DFT results

According to PBE+D3(BJ), a nanosheet of AlIn₃Sb₂Bi₂ [Fmm2] (layer count 2) (remark: doubtful) has a work function Φ of 4.11 eV. At the DFT-LDA level, Ga₃AlSb₄ [P-43m] (remark: doubtful: it includes the strain energy of another functional's geometry) shows a ΔH_mix relative to GaSb (F-43m) and AlSb (F-43m) of 2.716 meV/atom. At the r2SCAN meta-GGA level, a (1 0 0)-oriented CuLaSb₂ surface [P4/nmm] (4.4 Å thick film) (remark: doubtful) shows a D(E) averaged from about 0.2 eV below to about 0.2 eV above E_F of 0.388 states/eV per atom. At the DFT-LDA level, a (1 1 0)-oriented zincblende SiGe surface [F-43m] (15.7 Å film with H-terminated surfaces) shows a γ (relative to bulk and molecular H₂) of 0.184 J m⁻². At the PET-OMAD-S (machine-learned potential) level, Au₄GaBa [P6/mmm] shows an enthalpy of formation of -0.32 eV per atom. At the DFT (PBE) level, a (1 0 0)-oriented Ag₃Cl₂Br surface [Immm] (8.0 Å thick film) shows a surface energy γ of 0.24 J m⁻². At the WC level, a (1 1 1)-oriented Al surface (11.5 Å thick film) shows a work function Φ of 4.14 eV. As measured, the (111) surface of Al (Fm-3m) has a work function of 4.3 eV (single crystal, (111) face). At the r2SCAN+rVV10 level, ilmenite NbLiO₃ shows a V/N of 11.0 A^3/atom. As measured, NbLiO3 (R-3) has a volume of 11.26 Å³/atom (diffraction). According to EAM (force field), Au₃W₅ [Im-3m] has a V/N of 16.9 A^3/atom. At the revPBE level, a sheet of GeAs shows a conduction band minimum below the vacuum level of 3.71 eV. At the revPBE level, a (0 0 1)-oriented NbHf₂N₃ surface [Immm] (4.7 Å thick film) shows a D(E) averaged from about 0.2 eV below to about 0.2 eV above E_F of 0.672 states/eV per atom. At the DFT (PBEsol) level, a (11-20)-oriented In₂AsSb surface [R3m] (6.7 Å thick film) shows a conduction band minimum below the vacuum level of 4.51 eV. At the PBE+D3(BJ) level, a nanosheet of Hf₄S₃Se₅ [Cm] (1 ML) shows an orientationally averaged effective hole mass (harmonic average) of 0.190 mₑ. According to DFT (PBEsol), SnSiGe₂ [Cm] has an enthalpy of formation of 0.06 eV per atom. According to r2SCAN meta-GGA, a silver atom occupying a ruthenium lattice site (site 1 of 2) in Ru₆MoW [P-6m2] (5.56% Ag doping) has a D(E) averaged from about 0.4 eV below to about 0.4 eV above E_F of 0.855 states/eV per atom. According to PBE0, a neutral selenium-site vacancy (site 3 of 3) in MoWSSe₃ [P3m1] (24-atom simulation cell) has a computed largest spacing between adjacent energy levels near the Fermi level of 1.175 eV and a computed HOMO-LUMO gap of 1.175 eV.